Simulation summary

Q: What does HSEsol give for a free-standing 2D crystal of W2Mo2Se7Te (space group Pm, #6) (1-layer slab)?
A: The calculated minimum direct band gap is 2.039 eV.

Task: estimate the HSE result for the (11-20) surface of Al2AsSb (space group P3m1) (10.4 Å film).
Answer: calculated minimum direct band gap 1.976 eV

Task: estimate the HSE06@PBE result for MgZn5O6 (space group P31m, #157).
Answer: calculated minimum direct band gap 2.991 eV

Measurements on HgS (F-43m) find an optical gap of 0.54 eV (film, absorption edge from transmission and reflection).
Task: estimate the GGA-PBE result for the (110) facet of zinc-blende mercuric sulfide (12.5 Å thick layer).
Answer: calculated minimum direct band gap 0.473 eV

Q: What does HSEsol give for ordered Sc0.75Al0.25N (space group R-3m, #166)?
A: The calculated minimum direct band gap is 2.607 eV.

Q: What does HSE06@PBE give for the (110) facet of Ba2AgSb (space group Fm-3m, #225) (11.6 Å thick layer)?
A: The calculated minimum direct band gap is 0.703 eV.

Task: estimate the PBE0@PBE result for a (10-10)-cut slab of aluminum nitride (≈14 Å thick, Al → In substitution at the outermost Al sites).
Answer: calculated minimum direct band gap 2.429 eV

Task: estimate the HSE06@PBE result for the (110) facet of sodium carbide (space group I41/acd, #142) (9.6 Å thick layer).
Answer: calculated minimum direct band gap 4.572 eV

Task: estimate the TPSS result for Ge2STe (space group Cm).
Answer: calculated minimum direct band gap 0.481 eV

As measured, NaBiS2 (alloy, Fm-3m) has a band gap of 1.4 eV (nanostructure, optical absorption).
Task: estimate the LDA result for the (11-20) facet of sodium bismuth sulfide (space group R-3m, #166) (8.0 Å thick layer).
Answer: calculated minimum direct band gap 1.881 eV

Q: What does GGA-PBE give for a (010)-cut slab of CsRbAu2Se2 (slab thickness of about 11 Å, indexed in the ordered cell, Rb atoms nearest the surface replaced with K)?
A: The calculated minimum direct band gap is 1.499 eV.

Q: What does PBE0@PBE give for the (001) facet of hafnium germanate (space group I41/a, #88) (10.6 Å thick layer)?
A: The calculated minimum direct band gap is 6.356 eV.

In experiments on bulk C (diamond, Fd-3m), the smallest direct gap is 7.3 eV (Γ25'v to Γ15c).
Q: What does GGA-PBEsol give for the (111) facet of carbon (space group Fd-3m, #227) (16.4 Å layer with hydrogen surface passivation)?
A: The calculated minimum direct band gap is 2.655 eV.

Measurements on bulk AlAs (zincblende, F-43m) find a smallest direct gap of 3.02 eV (300 K, earlier measurement quoted from literature).
Q: What does HSEsol give for the (110) facet of zinc-blende aluminum arsenide (14.1 Å thick layer)?
A: The calculated minimum direct band gap is 2.038 eV.

Q: What does PBE+D3(BJ) give for a free-standing 2D crystal of ordered InSe0.5S0.5 (space group R3m, #160) (2 ML)?
A: The calculated minimum direct band gap is 1.257 eV.

Q: What does r²SCAN give for the (11-20) facet of In2Ga2AlP5 (space group R3m, #160) (4.0 Å thick layer)?
A: The calculated minimum direct band gap is 2.388 eV.